DFT results

| Formula | Space group | Case | Theory | Remark | Result | expt. |
|---|---|---|---|---|---|---|
| Zr3O | R32 | -2% uniaxial strain along [11-20] | SevenNet-0 (machine-learned potential) | - | mean atomic volume 18.2 Å³ per atom | unstrained Zr3O (R-3c): volume = 17.83 Å³/atom (diffraction) |
| WTaN$_{2}$ | #8 | - | PBEsol | - | heat of formation -0.52 eV per atom | - |
| TaNbC2 | Pmm2 | - | PBE | - | mean density of states in a window of roughly ±0.2 eV centred on E$_{F}$ 0.805 states/eV per atom; ⟨v$_{F}$⟩ 3.485 10⁵ m/s | - |
| PtHfSe$_{4}$ | #10 | - | MACE-MPA-0+D3(BJ) (machine-learned potential) | - | G$_{VRH}$ 17.59 GPa; Young's modulus (Voigt–Reuss–Hill average) 46.35 GPa; Poisson's ratio ν$_{H}$ in the Hill approximation 0.317 | - |
| CaGa4O7 | C2/c | -2% uniaxial strain along [001] | HSE06@PBE | - | calculated smallest valence-to-conduction band gap at the same k-point 4.101 eV | - |
| Si$_{2}$CGe | #156 | - | PBE+D3(BJ) | - | mean density of states in a window of roughly ±0.4 eV centred on E$_{F}$ 0.189 states/eV per atom | - |
| MnPtCoFe$_{5}$ | #123 | - | PBEsol | doubtful | mean atomic volume 11.4 Å³ per atom | - |
| VTiHf$_{2}$O$_{8}$ | #8 | uniaxial strain ε = -2.25% along [001] | PBEsol | - | calculated energy gap 0.39 eV | - |
| Nb$_{3}$ZrO$_{8}$ | #10 | - | SevenNet-0 (machine-learned potential) | without LO-TO splitting | top zone-centre optical mode 573 1/cm | - |
| zinc-blende Si$_{0.5}$Ge$_{0.5}$ | - | - | HSE06 | - | calculated energy gap 1.14 eV | Si0.5Ge0.5 (alloy, amorphous): optical gap = 1.43 eV (film, hydrogenated a-Si,Ge:H, about 50 at.% Ge, magnetron sputtered, Tauc plot) |
| CuPt | #99 | uniaxial strain ε = -3% along [100] | MEAM (force field) | - | energy relative to the unstrained structure 6.492 meV per atom; σ$_{uniaxial}$ (tensile > 0) -5.445 GPa | - |
| C15 V$_{2}$Zr | #227 | lattice parameters set to ZrMo$_{2}$ values | PBE | - | mean density of states in a window of roughly ±0.2 eV centred on E$_{F}$ 2.684 states/eV per atom | - |
| Ni$_{7}$Pd | #47 | +1.5% isotropic strain within the (001) plane | PBE | - | maximum distance from Ni to its first-shell neighbors 2.791 angstrom; lattice strain perpendicular to the (001) planes -1.185 % | - |
| Ni$_{3}$K$_{2}$RbF$_{9}$ | #194 | - | PBE+U | - | mean atomic volume 14.2 Å³ per atom | - |
| CdZn5STe5 | P3m1 | - | r2SCAN | - | Debye characteristic temperature from elastic data 218.8 K | - |
| NbP | #109 | at 6 GPa | PBEsol | - | mean atomic volume 15.1 Å³ per atom | - |
| AlScGaInO$_{6}$ | #8 | -0.75% isotropic strain within the (001) plane | MACE-MPA-0 (machine-learned potential) | - | mean atomic volume 12.1 Å³ per atom | - |
| ordered CuIn$_{0.5}$Ga$_{0.5}$O$_{2}$ | #10 | - | MACE-MPA-0 (machine-learned potential) | - | G$_{VRH}$ 46.07 GPa; Young's modulus (Voigt–Reuss–Hill average) 123.5 GPa | - |
| ordered Ni$_{3}$Ga$_{0.5}$Al$_{0.5}$ | #123 | -1% isotropic strain within the (001) plane | PBEsol | - | mean atomic volume 10.9 Å³ per atom | - |
| Al2CO | P-6m2 | at 9 GPa | r2SCAN | - | frequency of the lowest Γ-point optical mode (negative values denote imaginary frequencies) 339.2 1/cm | - |
| MnPd | Pm-3m | - | PET-OMat-S (machine-learned potential) | not the ground state; without LO-TO splitting | top zone-centre optical mode 194 1/cm | - |
| LaSc2AlO6 | R32 | - | PBEsol | - | effective mass of electrons 0.54 m0 | - |
| CaF$_{2}$ | #225 | uniaxial strain ε = +1% along [001] | PET-OMat-S (machine-learned potential) | - | mean atomic volume 14.1 Å³ per atom | unstrained CaF2 (Fm-3m): volume = 13.59 Å³/atom (diffraction) |
| GeC | #156 | -4.5% isotropic strain within the (0001) plane | LDA | - | effective mass of electrons 0.63 m0 | - |